First-principles data

DFT-PBEsol gives WMo in Cmme a volume per atom of 15.5 Å3/atom.
r2SCAN+rVV10 gives Ag7CdMnIn7Te12Se4 in P1 a volume per atom of 31.8 Å3/atom.
HSEsol gives At1 Ba8 Bi8 Cl39 in P2, no. 3 a volume per atom of 36.2 Å3/atom.
DFT-r2SCAN predicts that Co1 Ir2 Mg2 Ni1 in Ama2, no. 40 has a volume per atom of 14.5 Å3/atom.
DFT-r2SCAN predicts that Cd7 Ge1 Si1 Te31 Zn24 in R3m, no. 160 has a volume per atom of 29.8 Å3/atom.
r2SCAN+rVV10 predicts that Cl3 Ge1 Pt1 S4 Sb1 in P-1, no. 2 has a volume per atom of 24.2 Å3/atom.
DFT-r2SCAN gives Co24 Os1 Pt23 in Cmmm, no. 65 a volume per atom of 13.4 Å3/atom.
r2SCAN+U gives Mn4Sb2O9 in P-1 a volume per atom of 11.9 Å3/atom.
DFT-r2SCAN gives iron monoaluminide in P4/mmm, no. 123 a volume per atom of 12.6 Å3/atom. As measured, FeAl (Pm-3m) has a volume of 12.32 Å³/atom (diffraction).
DFT-r2SCAN predicts that Al3 Co4 Fe2 Ni1 in R-3m, no. 166 has a volume per atom of 11.5 Å3/atom.
r2SCAN+rVV10 predicts that Al3 As5 Ba3 in R-3c, no. 167 has a volume per atom of 29.1 Å3/atom. In the lab, it shows a volume of 29.11 Å³/atom (200 K, diffraction).
DFT-r2SCAN gives BaGa8 in I4/mmm a volume per atom of 21.7 Å3/atom.
r2SCAN+rVV10 gives Ac2 O7 Pb2 in P2₁, no. 4 a volume per atom of 15.7 Å3/atom.
DFT-PBEsol predicts that Hf1 N3 Zr2 in I4/mmm, no. 139 has a volume per atom of 11.7 Å3/atom.
r2SCAN+rVV10 gives Se5 Ti1 in Cmcm, no. 63 a volume per atom of 24.4 Å3/atom.
r2SCAN+rVV10 gives CsAu in Cmmm a volume per atom of 36.2 Å3/atom. When CsAu (Pm-3m) is measured, the volume is 38.71 Å³/atom (diffraction).